DFT results

Task: estimate the r2SCAN meta-GGA result for ZnBeGe2N4 (space group I-4, tetragonal).
Answer: net magnetization 0.00 Bohr magnetons per atom

Q: What does r2SCAN meta-GGA give for antiperovskite MgCo3C?
A: The average volume per atom is 10.7 Å³ per atom.

Task: estimate the r2SCAN meta-GGA result for an isolated Tc solute atom in ordered TiGe0.5Si1.5 (space group C2221, orthorhombic).
Answer: ΔH_sol(Tc on Ti site) -1.20 eV, enthalpy of solution of Tc substituting for Ti at the solubility limit 0.28 eV and volume change per Tc atom substituting for Ti -5.2 Å³

Task: estimate the RPBE result for Sc4Sb3Te (space group Cmmm, orthorhombic).
Answer: energy of hydrogen adsorption with the revised Perdew–Burke–Ernzerhof (RPBE) functional 0.39 eV, RPBE-calculated adsorption energy E_ads for OH -0.97 eV and RPBE adsorption energy of H relative to that of OH 1.36 eV

Q: What does HSE06 hybrid DFT give for LiLa2MoO6 (space group P21/c, monoclinic)?
A: The calculated band gap Eg is 1.49 eV.

Q: What does RPBE give for Mn7GaN2 (100) (space group Fm-3m, cubic) (slab: large) (remark: relaxed again into space group I4mm)?
A: The energy of hydrogen adsorption with the revised Perdew–Burke–Ernzerhof (RPBE) functional is -0.49 eV, the energy of nitrogen adsorption with the revised Perdew–Burke–Ernzerhof (RPBE) functional is -0.66 eV and the hydrogen adsorption energy minus nitrogen adsorption energy calculated with the RPBE functional is 0.17 eV.

Q: What does DFT (PBEsol) give for CaAcIn (10-10) (space group P63/mmc, hexagonal)?
A: The work function Φ is 3.11 eV.

Q: What does DD-RSH-CAM with spin-orbit coupling give for BiMg2O4 (space group Pmna, orthorhombic)?
A: The calculated band gap Eg is 2.85 eV.

Q: What does r2SCAN+rVV10 give for Hf4O (space group P2/m, monoclinic)?
A: The average volume per atom is 18.1 Å³ per atom.

Q: What does r2SCAN meta-GGA give for Ni3AlO6 (space group R3, rhombohedral)?
A: The weighted surface energy γ̄ (Wulff shape) is 1.349 J/m2, the fractional area of the dominant set of symmetry-equivalent faces on the Wulff polyhedron is 58 %, the degree of flatness of the equilibrium particle shape is 1.11, the crystal elongation from the Wulff construction is 1, the Wulff crystal sphericity is 0.91 and the formation energy of a 5 nm nanoparticle is -1.494 eV atom⁻¹.

Q: What does r2SCAN meta-GGA give for ZrSnF6 (space group R-3, rhombohedral)?
A: The net magnetization is 0.00 Bohr magnetons per atom.

Q: What does the study of adsorption in HSE06 (starting from r2SCAN+rVV10's structures) give for the (001) surface of YSb3S6 (space group P21/m)?
A: The CO adsorption energy (HSE06) is -0.02 eV.

Task: estimate the r2SCAN meta-GGA result for interstitial S in Gd2TiO5 (space group Pnma).
Answer: single-atom sulfur binding energy in the host -2.04 eV, lattice volume expansion due to a single sulfur interstitial 5.2 Å³ and change in total magnetic moment of the cell on adding one S atom 0.00 μ_B

Task: estimate the optB86b-vdW result for Sn2Te2Se (space group R-3m, rhombohedral).
Answer: formation energy from the elements -0.27 eV atom⁻¹

Q: What does r2SCAN meta-GGA give for Ti2MoAu (space group P4/mmm)?
A: The formation energy of the most stable exchange antisite pair is 1.09 eV.

Task: estimate the r2SCAN meta-GGA result for Sr(N3)2 (space group Fddd, orthorhombic).
Answer: shear modulus G 19 GPa and E 50 GPa

Q: What does r2SCAN meta-GGA give for Cu3GeS4 (space group Pmn21, orthorhombic)?
A: The average volume per atom is 18.0 Å³ per atom.
Measurements on Cu3GeS4 (C2/c) find a volume of 28.57 Å³/atom (296 K, diffraction).

Q: What does HSE06 hybrid DFT give for stannite-type Cu2ZnSiTe4?
A: The calculated minimum direct energy gap is 1.17 eV, the calculated electronic band gap Eg with SOC included is 0.89 eV, the ρ_calc is 5.64 g cm⁻³ and the decomposition energy (negative if stable) is -7 meV per atom.
When it is measured, the band gap is 1.47 eV (tetragonal), the band gap is 1.47 eV (stannite, 300 K, direct) and the density is 5.77 g/cm³ (stannite, 300 K, X-ray).

Q: What does the study of a defect (r2SCAN, against HSE06's band edges) give for Ni replacing Al in AgHg2AlS4 (space group I-42m, tetragonal)?
A: The defect formation energy (DFE) with EF at the center of the band gap, under defect-favoring growth conditions is 0.76 eV.

Task: estimate the HSE06 hybrid DFT result for beta-As2Te3.
Answer: calculated minimum direct energy gap 0.60 eV
Experimentally, As2Te3 (C2/m) has a band gap of 1.0 eV (298 K).

Task: estimate the r2SCAN meta-GGA result for the (13-1) surface of Sr8Hf7VN16 (space group C2/m) (remark: may be polar).
Answer: E_surf 0.80 J/m2

Task: estimate the r2SCAN+rVV10 result for Zn8Te7Se (space group P-42m).
Answer: ρ_calc 5.67 g cm⁻³, decomposition energy (negative if stable) 8 meV per atom and cohesive energy of the solid 2.67 eV atom⁻¹

Task: estimate the r2SCAN+rVV10 result for Sb3AsS6 (space group Pmc21, orthorhombic).
Answer: ρ_calc 4.38 g cm⁻³, decomposition energy (negative if stable) 20 meV per atom and cohesive energy of the solid 3.25 eV atom⁻¹

Q: What does the study of doping limits (r2SCAN, against HSE06's band edges) give for calcite-type AlBO3 (space group R-3c)?
A: The E_CBM − E_pin for n-type doping is 1.77 eV and the p-type pinning energy relative to the VBM is 0.56 eV.

Task: estimate the r2SCAN+rVV10 result for Ba2SbH (space group R-3m, rhombohedral).
Answer: average electron effective mass 0.56 m_0

Q: What does the study of a defect (r2SCAN, against HSE06's band edges) give for Co on Bi's site in Bi24V2O41 (space group P222)?
A: The defect formation energy (DFE) with EF at the center of the band gap, under defect-favoring growth conditions is 0.54 eV.

Task: estimate the r2SCAN meta-GGA result for Al4TiO8 (space group C2/m, monoclinic).
Answer: ρ_calc 3.57 g cm⁻³, decomposition energy (negative if stable) 21 meV per atom and cohesive energy of the solid 6.50 eV atom⁻¹

Q: What does r2SCAN+rVV10 give for TiSn2S4 (space group Pbam, orthorhombic)?
A: The shear modulus G is 18 GPa and the E is 43 GPa.

Task: estimate the r2SCAN meta-GGA result for ordered Mg0.2Zn0.8O (space group P3m1, trigonal).
Answer: electronic contribution to the dielectric constant from r2SCAN 3.95

Task: estimate the RPBE result for the (0001) surface of MoRu3 (space group P-6m2).
Answer: RPBE-calculated adsorption energy E_ads for CO -1.642 eV

Task: estimate the r2SCAN meta-GGA result for Mo4N3 (space group P63/mmc).
Answer: calculated band gap Eg 0.00 eV

Q: What does r2SCAN+U give for MgMnB2O5 (space group P-1)?
A: The maximum atomic magnetic moment μ_max is 4.14 μ_B, the μ_0M_s is 0.00 T and the FM stabilisation energy against the most favourable competing order is -14 meV per magnetic atom.